compound; space group; case; functional; result; lab value
Ni3 Si4 Zr2; Cmce; -; r2SCAN; "density 6.42 g/cm³; energy above competing phases 9 meV/atom; cohesive energy 5.70 eV/atom; states at Fermi level 0.35 per eV per atom"; -
In5 Ir1 Yb1; P4/mmm; -; r2SCAN; volume 22.9 Å³/atom; volume 22.57 Å³/atom (diffraction)
Cs3 Sb1 Se4; P21/m; -; a learned potential, harmonic, on a structure that the potential relaxed and DFT didn't; "lowest optical phonon at Γ (negative if imaginary) by a learned potential 23 cm⁻¹; highest phonon at Γ without the LO shift by a learned potential 278 cm⁻¹; lowest phonon among the waves that double the cell (negative if imaginary) by a learned potential -8 cm⁻¹; most imaginary phonon (negative, or 0 if there is none) by a learned potential -8 cm⁻¹; top of the phonon spectrum by a learned potential 282 cm⁻¹"; -
Mo1 O7 Te2; Pmn21; -; r²SCAN+D4; static dielectric constant 21.4; -
Cs2 Hg1 I6 Pd1; I4/mmm; -; HSE06; calculated least direct gap 1.69 eV; -
Ir2 Mg1 Pt1; Imm2; -; r²SCAN with spin-orbit coupling; mean spin splitting at the Fermi level in r2SCAN 105 meV; -
ZnSc2O4 spinel; -; -; r2SCAN; "density 4.38 g/cm³; energy above competing phases 41 meV/atom; cohesive energy 6.17 eV/atom"; -
spinel HgCr2O4; -; -; HSE06; calculated band gap 2.44 eV; -
Au1 Th1; Cmcm; -; r2SCAN; "density 13.52 g/cm³; energy above competing phases -29 meV/atom; states at Fermi level 0.82 per eV per atom"; -
Cl1 O4 Ta1; C2; -; r²SCAN+rVV10; "density 5.14 g/cm³; energy above competing phases 266 meV/atom; cohesive energy 5.12 eV/atom"; -
PbZn2PI3; Pm; -; r²SCAN+rVV10; formation energy -0.46 eV/atom; -
Ca2 I2 S3 Sn2; P-3m1; -; rev-vdW-DF2; magnetic moment 0.00 μB/atom; -
Br1 Cs1 Ge1 I2; Pm; -; r²SCAN+rVV10; volume 39.4 Å³/atom; -
Cu4 Na3 S4; C2/m; -; r²SCAN+rVV10; "width of the clear window above the lowest plasmon 0.00 eV; width of the hyperbolic range of photon energy 1.25 eV; chroma C* 3; lightness L* 50; redness a* -3; yellowness b* -1"; -
As4 Si2 Sr3; C2/c; -; HSE06; calculated least direct gap 1.49 eV; -
Mo1 P2 Se2; P63/mmc; -; r²SCAN+D4, averaged at 300 K; mean hole mass 0.92 mₑ; -
F6 Mg2 Na1 Tl1; R3; -; r2SCAN; static dielectric constant 13.3; -
Al1 Lu1 O3; R3c; -; G₀W₀@r²SCAN (with r²SCAN's spin-orbit coupling added); "calculated least direct gap by G0W0 with spin-orbit coupling 7.89 eV; calculated excess of the least direct gap over the band gap by G0W0 with spin-orbit coupling 0.00 eV"; -
Ca1 Ge1 Ni1 Zn1; Cmcm; -; a learned potential, on a structure that the potential relaxed and DFT didn't; "volume by a learned potential, on a structure that it relaxed and DFT didn't 18.50 Å³ per atom; formation energy by a learned potential, on a structure that it relaxed and DFT didn't -0.432 eV per atom; energy above rivals by a learned potential, on a structure that it relaxed and DFT didn't 58 meV per atom"; -
LiPtGa2; Fm-3m; compare: mixture; PBEsol against the same mixture; energy in PBEsol above the mixture of its competing phases -3 meV per atom; -
Cl3 K1; Pnnm; -; r²SCAN+rVV10; magnetic moment 0.00 μB/atom; -
Ca4 N3 Ni1; Amm2; -; r²SCAN+rVV10; "density 2.96 g/cm³; energy above competing phases 62 meV/atom; cohesive energy 4.38 eV/atom; states at Fermi level 0.22 per eV per atom"; -
H3 K3 Pd1; P4/mmm; -; DD-r²SCANH with spin-orbit coupling; calculated band gap 2.23 eV; -
O3 Rb2 Sn2; R-3m; -; HSE06; calculated band gap 1.66 eV; -
Cs1 F1; Fm-3m; temperature: 300; PET-MAD, anharmonic (SCPH) (on a structure that the potential relaxed and DFT didn't); "lowest static frequency in the superlattice at 300 K by SCPH in a learned potential 24 cm⁻¹; static frequency of the softest mode that doubles the cell at 300 K by SCPH in a learned potential 38 cm⁻¹; static frequency of the lowest optical mode at Γ, if it's polar, at 300 K by SCPH in a learned potential 114 cm⁻¹; anharmonicity σ at 300 K by SCPH in a learned potential 0.41; vibrational free energy at 300 K by SCPH in a learned potential -63.2 meV per atom; temperature from which it is stable by SCPH in a learned potential 0.0 K"; -
S1 Si1 Ti1; P4/nmm; compare: mixture; LDA; "volume in LDA 14.10 Å³ per atom; formation energy in LDA -1.134 eV per atom"; -
Ti2Ga3; P4/m; -; r²SCAN+rVV10; magnetic moment 0.00 μB/atom; -
Mg1 Pd1 Sn1; F-43m; -; r²SCAN, harmonic; "lowest optical phonon at Γ (negative if imaginary) by r2SCAN 153 cm⁻¹; highest phonon at Γ without the LO shift by r2SCAN 226 cm⁻¹; lowest phonon among the waves that double the cell (negative if imaginary) by r2SCAN 68 cm⁻¹; most imaginary phonon (negative, or 0 if there is none) by r2SCAN 0 cm⁻¹; top of the phonon spectrum by r2SCAN 235 cm⁻¹; mean phonon frequency by r2SCAN 148 cm⁻¹"; -
Ti2SiC MAX phase; -; -; r2SCAN; resistivity at 300 K of a square wire 8 nm wide in r2SCAN 26.8 μΩ cm; -
B1 C4 Cu1 N4; P-43m; -; DD-r²SCANH with spin-orbit coupling; excess of the least direct gap over the band gap by DD-r2SCANH 0.14 eV; -
Li1 Na1 S1; P4/nmm; temperature: 300; Boltzmann equation in PET-MAD (on a structure that the potential relaxed and DFT didn't); free path beyond which half of the heat is carried at 300 K by the Boltzmann equation in a learned potential 8.1 nm; -
BaS3; P-421m; -; r2SCAN; formation energy -1.28 eV/atom; -